DFT results

According to rev-vdW-DF2, Sn2Ge6Se7S (space group Cm) has a mean atomic volume of 24.0 Å³/atom.
At the PBE level, PbGeSi₄ (space group P3m1, #156) shows a mean atomic volume of 24.0 Å³/atom.
At the PET-OMAD-S (machine-learned potential) level, rocksalt GaN (space group Fm3̄m, #225) shows a mean atomic volume of 9.4 Å³/atom. When GaN (P63mc) is measured, the volume is 11.52 Å³/atom (diffraction).
At the LDA level, Zr₂SnGeO₈ (space group I4̄2m, #121) shows a mean atomic volume of 10.6 Å³/atom.
At the LDA level, SnPbS2 (space group P4/mmm) shows a mean atomic volume of 23.8 Å³/atom.
At the r²SCAN level, TaNbAsP (space group Cm, #8) shows a mean atomic volume of 16.7 Å³/atom.
According to PBEsol, LiMg₃ (space group Fm3̄m, #225) (remark: doubtful) has a mean atomic volume of 21.3 Å³/atom.
According to LDA, LaB₆ (space group Pm3̄m, #221) has a mean atomic volume of 9.9 Å³/atom. Experiment gives LaB6 (Pm-3m) a volume of 10.26 Å³/atom (diffraction).
According to PBE, Hf₂Co₃GeSi₃ (space group Amm2, #38) has a mean atomic volume of 14.2 Å³/atom.
According to EAM (force field), fcc Al has a mean atomic volume of 16.6 Å³/atom. Measurements on Al (Fm-3m) find a volume of 16.60 Å³/atom (diffraction).
At the SevenNet-0 (machine-learned potential) level, LiC6 (space group P6/mmm) shows a mean atomic volume of 8.5 Å³/atom.
At the Stillinger-Weber (force field) level, ZnCdTe2 (space group Fdd2) shows a mean atomic volume of 31.1 Å³/atom.
At the PET-OMAD-S (machine-learned potential) level, Mg₂ZnSi₃N₆ (space group P31m, #157) shows a mean atomic volume of 10.7 Å³/atom.
At the PBEsol level, PdPt₃S₄ (space group Fmmm, #69) shows a mean atomic volume of 18.3 Å³/atom.
According to PBEsol, Li₄Zn₄SbP₃ (space group P4̄3m, #215) has a mean atomic volume of 16.6 Å³/atom.
According to PBEsol, MoWSi₄ (space group Cmmm, #65) has a mean atomic volume of 13.4 Å³/atom.
According to EAM (force field), WMo (space group P2₁/m, #11) has a mean atomic volume of 15.8 Å³/atom.
At the SevenNet-0+D3(BJ) (machine-learned potential) level, In₄Al₂N₄AsP (space group Cm, #8) shows a mean atomic volume of 17.3 Å³/atom.
According to PBEsol, HfVO4 (space group P21/c) has a mean atomic volume of 11.0 Å³/atom.
According to PBE, MgZnO₂ (space group Pmc2₁, #26) has a mean atomic volume of 12.3 Å³/atom.
According to MACE-MPA-0 (machine-learned potential), Mg₂SiGeO₆ (space group Cm, #8) has a mean atomic volume of 10.9 Å³/atom.
According to PET-OMAD-S (machine-learned potential), RbGeCl3 (space group P21/m) has a mean atomic volume of 30.2 Å³/atom. As measured, it has a volume of 30.86 Å³/atom (diffraction).
According to PBEsol, Si₂GeO₆ (space group C222, #21) has a mean atomic volume of 14.7 Å³/atom.
According to r²SCAN, HfSnGeSiO₈ (space group P1̄, #2) has a mean atomic volume of 10.4 Å³/atom.